Calculated properties

Crystal & Space group & Case & experiment & Theory & Remark & Calculated smallest direct gap [eV] \\
\hline
epsilon-FeSi & - & uniaxial strain ∥ [111]: +1.6% & unstrained FeSi (P213): smallest direct gap 0.08 eV (single crystal, 4.2 K, infrared reflectivity and THz spectroscopy) & GW (G0W0 from PBEsol) & doubtful: the gap is so narrow that the bands may be crossed or inverted & 0.129 \\
rhombohedral ordered Cd$_{0.2}$Zn$_{0.8}$S & R3m & uniaxial ε_[0001] = +2.25%, ε$_⊥$ = 0 & Cd0.2Zn0.8S (alloy, F-43m): band gap 3.25 eV (film, 190 nm, optical absorption) & PBE+D3(BJ) & - & 1.513 \\
tetragonal barium lead zirconium oxide BaPbZr$_2$O$_6$ & P4/mmm & - & - & SCAN & - & 3.960 \\
TlBiS2 & R-3m & - & band gap 0.4 eV & HSE06@PBE & - & 0.874 \\
monoclinic WGe$_2$SiO$_8$ & C2 & - & - & GGA-PBEsol & - & 1.503 \\
nitratine (NaNO3) & R-3c & at 3 GPa & - & DFT-LDA & - & 3.370 \\
monoclinic magnesium cadmium zinc oxide MgCdZnO$_3$ & Cm & +1.5% isotropic strain within the (001) plane & - & HSE06@PBE & - & 2.302 \\
rhombohedral LiSbO$_2$ & R$\bar{3}$m & - & - & HSE06@PBE & - & 2.175 \\
lonsdaleite Si & - & - & Si (diamond, Fd-3m): smallest direct gap 3.4 eV (approximate) & GW (G0W0 from LDA) & - & 1.610 \\
orthorhombic PbSrPI & Pmm2 & - & - & GGA-PBE & doubtful: the gap is so narrow that the bands may be crossed or inverted & 1.074 \\
orthorhombic ordered Mg$_{0.5}$Zn$_{0.5}$O & Pmn2$_1$ & - & Mg0.5Zn0.5O (alloy, P63mc): band gap 4.5 eV (film) & HSE06@PBE & - & 3.524 \\
trigonal ordered In$_{0.5}$Al$_{0.5}$Sb & P3m1 & - & - & GGA-PBE & - & 0.176 \\
hawleyite (CdS) & - & -1.5% isotropic strain within the (111) plane & unstrained CdS (cubic, F-43m): band gap 2.5 eV (298 K) & GW (G0W0 from PBE) & - & 1.783 \\
rock-salt AgCl & Fm$\bar{3}$m & - & smallest direct gap 5.1 eV (roughly, at an unstated temperature, from the absorption edge) & GFN1-xTB (tight binding) & - & 3.124 \\
HfTe5 & Cmcm & - & band gap 0.03 eV (single crystal, 185 K, ARPES) & r²SCAN+rVV10 & doubtful: the gap is so narrow that the bands may be crossed or inverted & 0.086 \\
triclinic LiNa$_7$B$_4$O$_{10}$ & P1 & - & - & HSE06@PBE & - & 5.436 \\